PbDy2Te4 (space group P2/m); HSE06 (remark: without LO-TO splitting); highest zone-center phonon frequency 146 cm⁻¹
SrZn2O3 (space group #71); r2SCANh (remark: without LO-TO splitting); highest zone-center phonon frequency 596 cm⁻¹
W2Sb2O9 (space group #60); r2SCANh (remark: without LO-TO splitting); highest zone-center phonon frequency 1050 cm⁻¹
CuZn2AlSe4 (space group I-42m); r2SCANh (remark: without LO-TO splitting); highest zone-center phonon frequency 356 cm⁻¹
Li2Ti6O13 (space group #12); r2SCANh (remark: without LO-TO splitting); highest zone-center phonon frequency 954 cm⁻¹
TaNbO2N2 (space group #12); r2SCAN (remark: without LO-TO splitting); highest zone-center phonon frequency 953 cm⁻¹
K2ZnTe2 (space group #72); r2SCAN+rVV10 (remark: without LO-TO splitting); highest zone-center phonon frequency 190 cm⁻¹
corundum-type In2O3; r2SCANh (remark: without LO-TO splitting); highest zone-center phonon frequency 626 cm⁻¹ [experimental value: highest zone-centre phonon 590 cm⁻¹ (the highest Raman-active mode, of Eg symmetry, at room temperature, by Raman scattering, on a powder)]
InCrCl6 (space group #5); r2SCAN (remark: without LO-TO splitting); highest zone-center phonon frequency 343 cm⁻¹
TiTaSbO6 (space group #2); r2SCANh (remark: without LO-TO splitting); highest zone-center phonon frequency 907 cm⁻¹
MgZnO2 (space group #33); HSE06 (remark: without LO-TO splitting); highest zone-center phonon frequency 581 cm⁻¹
Al2GeTe (space group #122); HSE06 (remark: without LO-TO splitting); highest zone-center phonon frequency 390 cm⁻¹
InAl3N4 (space group #8); r2SCANh (remark: without LO-TO splitting); highest zone-center phonon frequency 752 cm⁻¹
K4NaNb5O15 (space group #6); r2SCANh (remark: without LO-TO splitting); highest zone-center phonon frequency 911 cm⁻¹
CuZn2GaTe4 (space group #121); HSEsol (remark: without LO-TO splitting); highest zone-center phonon frequency 210 cm⁻¹
Sc2GeO5 (space group C2/c); r2SCAN (remark: without LO-TO splitting); highest zone-center phonon frequency 855 cm⁻¹
Ca2Ge3O8 (space group #12); r2SCAN (remark: without LO-TO splitting); highest zone-center phonon frequency 706 cm⁻¹
plagionite (Pb5Sb8S17); r2SCAN+rVV10 (remark: without LO-TO splitting); highest zone-center phonon frequency 337 cm⁻¹
InBr2 (space group #52); r2SCANh (remark: without LO-TO splitting); highest zone-center phonon frequency 240 cm⁻¹
tephroite (Mn2SiO4); r2SCAN+U (remark: without LO-TO splitting); highest zone-center phonon frequency 945 cm⁻¹
CsZnGaF6 (space group #74); r2SCAN0 (remark: without LO-TO splitting); highest zone-center phonon frequency 621 cm⁻¹
Ba3Lu4O9 (space group #146); HSE06 (remark: without LO-TO splitting); highest zone-center phonon frequency 678 cm⁻¹
MgHgCd2S4 (space group I-42m); r2SCANh (remark: without LO-TO splitting); highest zone-center phonon frequency 347 cm⁻¹
α-CaF2; r2SCAN+rVV10 (remark: without LO-TO splitting); highest zone-center phonon frequency 334 cm⁻¹ [experimental value: highest zone-centre phonon 320 cm⁻¹ (fluorite, Raman spectroscopy)]